Simulation summary

According to SevenNet-l3i5+D3(BJ) (machine-learned potential), Y6TaNbO14 [C2/m] (+1.5% isotropic strain within the (010) plane) has a volume of 14 Å³ per atom.
At the PBE level, V5B2Si T2 phase (+1% [110] uniaxial strain) shows a theoretical electronic band gap of 0.0 eV.
At the r²SCAN+D3(BJ) level, cubic BaSnO3 [Pm-3m] (+2% isotropic strain within the (111) plane) shows a volume of 14 Å³ per atom. Experiment gives unstrained BaSnO3 (Pm-3m) a volume of 13.87 Å³/atom (diffraction).
According to PBEsol, a sheet of ZrMoS4 (+1% biaxial strain in its plane) has a vacuum work function of 6.2 eV.
At the PBE level, HfNbN2 [P-6m2] shows a DOS near E_F (about ±0.2 eV) of 0.356 states/eV per atom and an average Fermi velocity of 4.453 10⁵ m/s.
According to SevenNet-0 (machine-learned potential), Cu2CdGeO4 [I4mm] has a volume of 12 Å³ per atom.
According to PBE, Pt2NCl [P4_2] has a crystal density of 8.691 g/cm^3, a mean NN distance of 2.012 Å, a lattice parameter along the a axis of 7.511 Å, a unit-cell parameter c of 5.956 Å and an average distance from the Pt site to its first coordination shell of 1.916 Å.
At the LDA level, Hg2ZnS2Se [I-4m2] shows a ΔH_f of -0.4 eV/atom.
At the PBE level, CuFeNi6 [Cmmm] shows a DOS near E_F (about ±0.4 eV) of 0.991 states/eV per atom, a degree of spin polarisation around E_F of -51.17 % and a maximum site-projected spin moment of 2.763 Bohr magnetons.
According to r2SCAN, PdAu4Cu3Sn4 [C2/m] (-3.6% [001] uniaxial strain) has a DOS near E_F (about ±0.4 eV) of 0.318 states/eV per atom and a σ (uniaxial, tension positive) of -4.401 GPa.
At the PBE level, HgGeSbBi [R3m] shows a ΔH_f of 0.2 eV/atom.
At the PBE level, marcasite-type RuAs2 [Pnnm] shows a lattice parameter along the a axis of 5.483 Å, a length of lattice vector b of 6.239 Å, a unit-cell parameter c of 3.010 Å, a crystal density of 8.093 g/cm^3 and a mean NN distance of 2.465 Å. When RuAs2 (Pnnm) is measured, a = 5.428, b = 6.183, c = 2.969 Å (diffraction, on the paper's own axes) and the density is 8.364 g/cm³ (loellingite, 298 K).
According to r2SCAN, In3Al2As5 [R3m] has a theoretical E_g (direct) of 0.811 eV.
At the PBEsol level, Cd2AsBr [P3m1] (+1% isotropic strain within the (0001) plane) (remark: without LO-TO splitting) shows a highest-frequency Γ mode without LO–TO splitting of 204 1/cm.
According to PBE, bcc Ru has a DOS near E_F (about ±0.2 eV) of 2.020 states/eV per atom and an average Fermi velocity of 3.587 10⁵ m/s.
According to WC, wurtzite AlN (-2.4% isotropic strain within the (10-10) plane) has a directional harmonic mean hole mass ⟨1/m_h*⟩⁻¹ of 0.655 m0.